Computed values

Calculations on Rh2AgSn2 in P4/mbm with MACE-MPA-0 (machine-learned potential) yield an E$_{form}$ of -0.32 eV per atom.

Calculations on the (110) surface of CaPtPdIn in F-43m (7.1 Å film) with HSE06 yield a density of electronic states g(E) within roughly 0.2 eV on either side of the Fermi level of 0.323 states/eV per atom.

Calculations on monoclinic Y$_2$Nb$_2$C$_3$ in C2/m with PBEsol yield a mean atomic volume of 15.3 Å^3/atom.

Calculations on orthorhombic Y$_2$NiP in Amm2 with HSE06 yield a density of electronic states g(E) within roughly 0.2 eV on either side of the Fermi level of 0.487 states/eV per atom and a mean Fermi velocity ⟨v$_F$⟩ of 3.789 10⁵ m/s.

With MACE-MPA-0 (machine-learned potential), we obtain for zircon-type EuCrO$_4$ a mean atomic volume of 15.0 Å^3/atom. As measured, EuCrO4 (I41/amd) has a volume of 13.76 Å³/atom (diffraction).

With HSE06+D3(BJ), we obtain for monoclinic NbSn$_3$S$_8$ in P2/m a density of electronic states g(E) within roughly 0.4 eV on either side of the Fermi level of 0.133 states/eV per atom.

Calculations on a (11$\bar{2}$0)-oriented film of BaMoF$_6$ (about 11 Å thick (on the ordered crystal's own axes), with H for the outermost F) with r²SCAN yield a magnetic moment per atom of 0.25 μB per atom.

Calculations on monoclinic RbAg$_3$Se$_2$(100) surface in C2/m (15.0 Å film) with r2SCAN+SOC yield an ionisation energy of 4.04 eV.

Calculations on Cu2ZnGeS2Se2(110) in Pmn2_1, No. 31 (slab thickness = 10.0 Å) with LDA (remark: doubtful: it includes the strain energy of another functional's geometry) yield a γ$_{surf}$ of 0.40 J m-2.

With HSE06, we obtain for triclinic SrCaAg$_2$O$_4$ in P$\bar{1}$ an E$_{form}$ of -1.49 eV per atom.

Calculations on the (100) surface of RhCoP in P4/nmm (14.0 Å film) with r²SCAN yield a γ$_{surf}$ of 2.17 J m-2.

With N12-SX, we obtain for monoclinic InAl$_3$P$_3$As in Cm a calculated smallest valence-to-conduction band gap at the same k-point of 2.603 eV.

Calculations on tetragonal TiTa$_4$Mn$_5$ in P4/mmm with PBEsol yield a lattice parameter a of 3.013 Å, a cell length c of 15.02 Å, a calculated density of 12.74 g/cm³, an average nearest-neighbor distance of 2.597 Å and a smallest interatomic separation of 2.586 Å.

Calculations on MgScPd4Ga2 in P4/mmm with r2SCAN+rVV10 yield a density of electronic states g(E) within roughly 0.4 eV on either side of the Fermi level of 0.441 states/eV per atom.

With PBEsol, we obtain for Br substituting for O in YVO4 in I41/amd (1 in 24) a lattice parameter a of 7.169 Å, a cell length c of 6.324 Å, an average distance from the dopant atom to the nearest neighboring atom of 2.339 Å and a relative change in volume per atom of 2.958 %.

With r2SCAN+rVV10, we obtain for the (100) surface of WPt2Ni2 in C2/m (9.0 Å film) a density of electronic states g(E) within roughly 0.2 eV on either side of the Fermi level of 0.834 states/eV per atom.

Calculations on a neutral Ge-on-Pb antisite in Sr2PbGe2 in Cmmm (30-atom cell) with r2SCAN+rVV10 yield a density of electronic states g(E) within roughly 0.4 eV on either side of the Fermi level of 0.348 states/eV per atom.

With PBEsol, we obtain for monoclinic Ag$_4$Al$_3$InSe$_8$ in C2 a mean atomic volume of 24.8 Å^3/atom.

Calculations on tetragonal Pt$_5$Zn$_4$Ga(101) surface in P4/mmm (8.4 Å film) with vdW-DF2 yield a density of electronic states g(E) within roughly 0.2 eV on either side of the Fermi level of 0.293 states/eV per atom.

With sX-LDA, we obtain for orthorhombic BaY$_2$O$_4$ (barium yttrium oxide) in Cmcm a calculated max. energy gap near E$_F$ of 4.185 eV and a calculated energy gap between occupied and unoccupied states of 4.185 eV.

With PBEsol, we obtain for orthorhombic Hf$_3$GaC in Cmcm a density of electronic states g(E) within roughly 0.4 eV on either side of the Fermi level of 0.566 states/eV per atom.

With PBEsol+DMFT, we obtain for monoclinic Ti$_4$AlSb(110) surface in C2/m (3.4 Å film) a highest long-lived on-site d-electron moment in the paramagnetic (PM) phase of 0.432 Bohr magnetons, a max. instantaneous d moment of 1.745 Bohr magnetons and an effective mass enhancement of 1.379.

With PBEsol, we obtain for monoclinic Au$_3$Sb$_2$ in P2$_1$/c a lattice parameter a of 4.242 Å, a length of lattice vector b of 8.327 Å and a cell length c of 6.873 Å.

With HSE06, we obtain for rhombohedral Lu$_8$O$_8$H$_5$F$_3$ in R3m an E$_{form}$ of -2.94 eV per atom.

Calculations on an aluminum-on-germanium substitution (Al$_\text{Ge}$) in orthorhombic Hf$_3$Ru$_4$Ge in Pmmm (1 in 4) with HSE06 (remark: doubtful: it includes the strain energy of another functional's geometry) yield a substitutional energy of -1.12 eV.

With r²SCAN, we obtain for the (11-20) surface of YIr2O6 in P-31m (10.4 Å film) (remark: not the ground state; doubtful: the cells may differ in a second way, such as a distortion that only some of them made, so their differences needn't come from the stated change) a largest single-site spin moment (m$_{max}$) of 0.429 Bohr magnetons.

Calculations on Pd6CuAl2 in Fmmm with PET-MAD-S 1.6 (machine-learned potential) yield an E$_{form}$ of -0.61 eV per atom.

With HSE06, we obtain for tetragonal ordered Rb$_{0.8}$K$_{0.2}$F(110) surface in I4/m (12.4 Å film) an average nearest-neighbor distance of 2.715 Å, a geometric slab thickness excluding atomic radii of 11.20 Å and a smallest interatomic separation of 2.624 Å.

Calculations on titanium gold nitride (Ti3AuN) in Cmcm with PBEsol+DMFT yield a highest long-lived on-site d-electron moment in the paramagnetic (PM) phase of 0.147 Bohr magnetons and a max. instantaneous d moment of 1.606 Bohr magnetons.

With r²SCAN, we obtain for the (100) surface of Pd8As2P in C2/m (6.7 Å film) a density of electronic states g(E) within roughly 0.2 eV on either side of the Fermi level of 0.415 states/eV per atom.

With r²SCAN, we obtain for monoclinic Zn$_2$SiF$_8$ in C2/m an electron effective mass m* of 0.52 m_0.

With r²SCAN, we obtain for a lead-on-indium substitution (Pb$_\text{In}$) (site 2 of 3) in tetragonal CoIn$_6$ in P4/mmm (1 in 24) a density of electronic states g(E) within roughly 0.4 eV on either side of the Fermi level of 0.594 states/eV per atom.